With DFT-PBEsol, we obtain for TaTi2VO8 (Pmmm, No. 47) a net moment of 0.1 μB/atom.
Calculations on Mg3Cd3SeTe5 (P3m1) with PET-MAD-S 1.6 (machine-learned potential) yield a volume of 33 Å³/atom.
With HSE06@PBE, we obtain for BaPbSn2O6 (P4/mmm, No. 123) (biaxially strained by +0.8% in the (001) plane) a calculated smallest direct gap of 2.947 eV.
Calculations on Si2COS (Cc) (-1.6% uniaxial strain along [010]) with WC (remark: doubtful) yield a mean electron mass of 0.61 m_e.
With hybrid DFT (HSE06), we obtain for ordered GaP0.2As0.8 (R3m, No. 160) a calculated band gap of 1.6 eV. As measured, GaP0.2As0.8 (alloy, F-43m) has a band gap of 1.65 eV (300 K, direct, electroreflectance).
With DFT (LDA), we obtain for CoB (Pnma) (+1.6% biaxial strain in the (001) plane) a longest distance from B to its first shell of neighbours of 2.141 Å and a strain normal to the (001) plane of -1.313 %.
Calculations on ScGa2Y3N6 (C2/m, No. 12) (at the lattice parameters of ScGa2In3N6) with DFT (r2SCAN) yield a mean distance to the nearest neighbour of 2.209 Å and a mean distance from the Y site to its 6 nearest neighbours of 2.316 Å.
With MACE-MPA-0 (machine-learned potential), we obtain for Pb3CdSn2Te6 (Amm2, No. 38) a volume of 34 Å³/atom.
Calculations on gadolinium aluminate (GdAlO3) (R-3c, No. 167) (+3% strain applied along the [1-100] axis) with hybrid DFT (HSE06) (remark: doubtful: the cells may differ in a second way, such as a distortion that only some of them made, so their differences needn't come from the stated change) yield a calculated band gap of 6.1 eV. As measured, unstrained GdAlO3 (Pnma) has an optical gap of 7.08 eV (host exciton energy).
With MACE-MPA-0 (machine-learned potential), we obtain for LiBiO3 (R-3c) a volume of 12 Å³/atom.
Calculations on WMoSTe3 (Pmc2_1, No. 26) (biaxially strained by +2% in the (001) plane) with rev-vdW-DF2 yield a lattice constant a of 3.506 Å, a lattice constant b of 6.062 Å, a lattice constant c of 13.83 Å, a density of 7.851 g/cm³, a mean distance to the nearest neighbour of 2.587 Å and a shortest distance from Te to its first shell of neighbours of 2.725 Å.
Calculations on NiFe (R-3m, No. 166) with DFT (LDA) yield a net moment of 1.4 μB/atom. Experimentally, Fe0.5Ni0.5 (alloy, Fm-3m) has a saturation moment per atom of 1.56 μB (single crystal, 300 K, disordered, volume magnetization).